Computed values

Compound & Space group & Case & Theory & Remark & Result & expt. \\
\hline
cubic CsK$_2$Sb & Fm$\bar{3}$m & (110) face, film thickness 12.1 Å & HSE06 & - & E$_{vac}$ − E$_{VBM}$ 2.7 eV & CsK2Sb (Fm-3m): ionisation energy 1.93 eV (film, photoemission spectral response) \\
pyrite-type PbO$_2$ & - & (001) face, film thickness 10.8 Å & MACE-MPA-0 (machine-learned potential) & - & surface energy σ 0.8 J m-2 & - \\
orthorhombic Cd$_6$HgSe$_3$Te$_4$ & Imm2 & Sb on the Te site (site 1 of 4), site fraction 1/8 & HSE06 & - & calculated energy separation between the highest filled and lowest empty states 0.000 eV & - \\
orthorhombic TlF$_3$ & Pnma & - & HSEsol & - & calculated bandgap energy 3.2 eV & - \\
orthorhombic Pt$_5$PdZn$_2$ & Pbam & - & r²SCAN & - & DOS near E$_F$ (about ±0.4 eV) 0.766 states/eV per atom & - \\
monoclinic Cs$_2$AuCuSe$_2$ & C2/m & (010) face, film thickness 8.1 Å & HSE06 & - & average distance from each atom to its closest neighbor 2.677 Å; film thickness (nucleus to nucleus) 5.739 Å; shortest interatomic distance 2.288 Å & - \\
Ga6Ge5 & R-3c & Sn substituting for Ga, 1 in 36 & PBEsol & - & calculated energy separation between the highest filled and lowest empty states 0.000 eV & - \\
rhombohedral SnGe$_3$SeTe$_3$ & R3m & - & HSE06 & - & calculated maximum gap around the Fermi energy 0.560 eV; calculated energy separation between the highest filled and lowest empty states 0.560 eV & - \\
TiPo & P63/mmc & (10-10) surface, 9.7 Å film & LDA & - & DOS near E$_F$ (about ±0.2 eV) 1.583 states/eV per atom & - \\
monoclinic Ba$_2$SrAg$_3$O$_6$ & C2/m & - & r²SCAN & - & calculated density 6.714 g/cm³; average distance from each atom to its closest neighbor 2.275 Å; lattice parameter along the a axis 9.361 Å; unit-cell edge length b 6.009 Å; cell length c 6.969 Å; angle β between the conventional lattice vectors a and c 99.44 deg & - \\
tetragonal CaSi$_2$ & I4$_1$/amd & La on the Ca site, site fraction 1/10 & HISS & - & DOS near E$_F$ (about ±0.4 eV) 0.218 states/eV per atom & - \\
triclinic ordered Mg$_2$In$_{2.5}$Ga$_{0.5}$ & P$\bar{1}$ & neutral In-site vacancy (next to 1 Ga, 4 In and 7 Mg), 30-atom supercell & r²SCAN & - & DOS near E$_F$ (about ±0.4 eV) 0.369 states/eV per atom & - \\
monoclinic BaMo$_2$WSe$_3$ & P2$_1$/m & - & optPBE-vdW & - & E$_{form}$ -0.8 eV per atom & - \\
orthorhombic Y$_2$IrSi & Amm2 & (010) face, film thickness 4.1 Å & r²SCAN & - & surface energy σ 1.4 J m-2 & - \\
orthorhombic TiW$_2$AgAl$_5$ & Fmm2 & (010) face, film thickness 13.5 Å & SG4 & doubtful: it includes the strain energy of another functional's geometry & surface energy σ 1.9 J m-2 & - \\
orthorhombic Nb$_2$W$_2$Mo & Fmm2 & - & PET-OMAD-S (machine-learned potential) & - & lowest zone-center optical phonon frequency (negative if imaginary) 74.48 cm^-1 & - \\
tetragonal MgCo$_5$Ga$_4$ & P4/mmm & (110) face, film thickness 4.1 Å & r²SCAN & - & DOS near E$_F$ (about ±0.2 eV) 0.431 states/eV per atom; spin polarization near the Fermi level -7.60 %; largest local magnetic moment (spin contribution) 1.727 μB & - \\
orthorhombic In$_2$Ga$_2$Se$_3$S & Fmm2 & - & PET-OMat-S (machine-learned potential) & - & E$_{form}$ -0.5 eV per atom & - \\
Pd2AgCu3 & - & (101) film, about 8 Å thick ({310} on the underlying cubic axes), with Au for the outermost Cu & LDA & - & work function 5.1 eV & - \\
monoclinic Hf$_3$GeO$_8$ & P2/m & - & HSE06 & - & calculated maximum gap around the Fermi energy 4.285 eV; calculated energy separation between the highest filled and lowest empty states 4.285 eV & - \\
Ba4CaAg & P4/mmm & - & r2SCAN+SOC & - & DOS near E$_F$ (about ±0.2 eV) 1.225 states/eV per atom & - \\
cubic UAs & Fm$\bar{3}$m & - & WC & - & DOS near E$_F$ (about ±0.4 eV) 2.793 states/eV per atom; spin polarization near the Fermi level 70.70 %; largest local magnetic moment (spin contribution) 1.910 μB & ordered moment 1.9 μB (NaCl type, for U, type I phase, 63-127 K) \\
rhombohedral TaVMoC$_2$ & R3m & - & MACE-MPA-0 (machine-learned potential) & - & K$_0$ 324 GPa & - \\
rhombohedral In$_6$GaAs$_7$ & R3m & - & PET-OMat-S (machine-learned potential) & - & E$_{form}$ -0.2 eV per atom & - \\